- Co [Fm3̄m, no. 225]: r2SCAN, from the Fermi surface average unscreened plasma frequency 7.99 eV; vs experimental value: Co (P63/mmc): plasma energy 3.97 eV (Drude fit by eye to infrared optical constants)
- InGaBi₂ [I4̄2d, no. 122]: r2SCAN+rVV10, from the Fermi surface average unscreened plasma frequency 0.59 eV
- Fe₃Co₇ [P4/mmm, no. 123]: r2SCAN, from the Fermi surface average unscreened plasma frequency 6.90 eV
- FeIr8 [I4/mmm]: r2SCAN, from the Fermi surface average unscreened plasma frequency 5.35 eV
- ZnAl₂ [P3̄m1, no. 164]: r2SCAN, from the Fermi surface average unscreened plasma frequency 11.09 eV
- Fe₃Co₃Si₂ [R3m, no. 160]: r2SCAN, from the Fermi surface average unscreened plasma frequency 5.12 eV
- LuIrCu [Imma]: r2SCAN, from the Fermi surface average unscreened plasma frequency 4.02 eV
- CuAl2-type Fe₂B: r2SCAN, from the Fermi surface average unscreened plasma frequency 4.38 eV
- CoNi₁₂Ge₃ [P4/mmm, no. 123]: r2SCAN, from the Fermi surface average unscreened plasma frequency 2.24 eV
- Ni₃Ga [Pm3̄m, no. 221]: r2SCAN, from the Fermi surface average unscreened plasma frequency 4.35 eV
- FeAlSi [I4mm]: r2SCAN, from the Fermi surface average unscreened plasma frequency 3.17 eV
- BaCo₂Si₂ [I4/mmm, no. 139]: r2SCAN, from the Fermi surface average unscreened plasma frequency 3.02 eV